DFT results

According to HSE03, CdTe has a calculated VBM–CBM gap of 1.27 eV. Experimentally, CdTe (F-43m) has a band gap of 1.44 eV (β, 300 K). At the HSE06@PBE level, zinc-blende AlP (-2% [001] uniaxial strain) shows a calculated VBM–CBM gap of 2.12 eV. Measurements on unstrained AlP (sphalerite, F-43m) find a band gap of 2.5 eV (298 K). At the HSEsol level, FeSi-type RuSi (P2_13, cubic) (remark: doubtful: the step to a band edge, which was taken from another method's bands, may not hold here) shows a calculated VBM–CBM gap of 0.62 eV. As measured, RuSi (P213) has a band gap of 0.26 eV (electrical transport). According to DFT (LDA), ordered In0.25Al0.75As (P-43m, cubic) has a calculated VBM–CBM gap of 1.37 eV. At the PBE+D4 level, InN (+1.2% biaxial strain parallel to (0001)) (remark: doubtful: the gap is so narrow that the bands may be crossed or inverted) shows a calculated VBM–CBM gap of 0.02 eV. As measured, unstrained InN (P63mc) has a band gap of 0.7 eV (300 K, direct). At the GW (G0W0 from PBE) level, MgHgS2 (P-4m2) (+1% biaxial strain in the (001) plane) shows a calculated VBM–CBM gap of 1.97 eV. At the PBE0 level, GaInN2 (I-42d) shows a calculated VBM–CBM gap of 2.21 eV. When In0.5Ga0.5N (alloy, wurtzite, P63mc) is measured, the band gap is 1.75 eV (film, 295 K, optical absorption). According to GW (G0W0 from PBE), CaF2 (Fm-3m, cubic) (-1% biaxial strain parallel to (001)) has a calculated VBM–CBM gap of 10.64 eV. In the lab, unstrained CaF2 (Fm-3m) shows a band gap of 11.8 eV. According to r2SCAN+SOC, tetragonal LaC2 (I4/mmm) has a calculated VBM–CBM gap of 0.00 eV. In the lab, LaC2 (I4/mmm) shows a band gap of 0 eV (tI6 (CaC2 type), a metal, no gap). According to DFT-PBE, Ag2AlGaTe4 (I-4, tetragonal) has a calculated VBM–CBM gap of 0.58 eV. According to DFT-PBEsol, BeSnS2 (P3m1, trigonal) (lattice fixed to that of BeZnS2) has a calculated VBM–CBM gap of 0.00 eV. According to GW (G0W0 from PBE), 2H-SnS2 (P-3m1, trigonal) has a calculated VBM–CBM gap of 1.95 eV. In experiments on SnS2 (P-3m1), the band gap is 2.25 eV (2H polytype, hexagonal layered, single crystal, 300 K, FTIR optical absorption). According to DFT-PBE, PbTe (P-6m2, hexagonal) has a calculated VBM–CBM gap of 0.00 eV. When PbTe (phase not stated) is measured, the band gap is 0.31 eV (298 K, direct, at L point). At the PBE0 level, wurtzite AlN (P63mc) shows a calculated VBM–CBM gap of 6.42 eV. In the lab, AlN (P63mc) shows a band gap of 6.0 eV (direct). At the DFT (LDA) level, ilmenite-type MgSnO3 shows a calculated VBM–CBM gap of 2.68 eV. Experimentally, MgSnO3 (phase not stated) has an optical gap of 3.38 eV (film, direct allowed, spray-deposited from 1:1 Mg:Sn solution, annealed at 500 C, Tauc plot). According to optB88-vdW, hexagonal graphite (C) (+2.4% biaxial strain parallel to (0001)) has a calculated VBM–CBM gap of 0.00 eV. When unstrained C (graphite, P63/mmc) is measured, the band gap is 0.0 eV (0 K). According to DFT (LDA), Au3Pd (Pm-3m, cubic) (lattice fixed to that of Au3Cu) has a calculated VBM–CBM gap of 0.00 eV. At the DFT-r2SCAN level, FeAg3 (Pm-3m, cubic) (remark: not the ground state) shows a calculated VBM–CBM gap of 0.00 eV. At the HSE06@PBE level, MgBe2N2 (P-3m1, trigonal) shows a calculated VBM–CBM gap of 5.43 eV. According to HSE06@PBE, K4HgP2 (R-3m, rhombohedral) has a calculated VBM–CBM gap of 1.65 eV. According to AM05, B3N2P (I-4m2, tetragonal) has a calculated VBM–CBM gap of 1.11 eV. According to DFT-r2SCAN, TiSiC2 (P3m1) (+1.5% uniaxial strain along [11-20]) (remark: doubtful: the k-points may have missed a band edge, or a crossing of bands) has a calculated VBM–CBM gap of 1.27 eV. According to DFT-PBEsol, WMoC (P3m1) has a calculated VBM–CBM gap of 0.00 eV. According to DFT-PBE, Cd2ZnS3 (I-4m2, tetragonal) has a calculated VBM–CBM gap of 1.21 eV.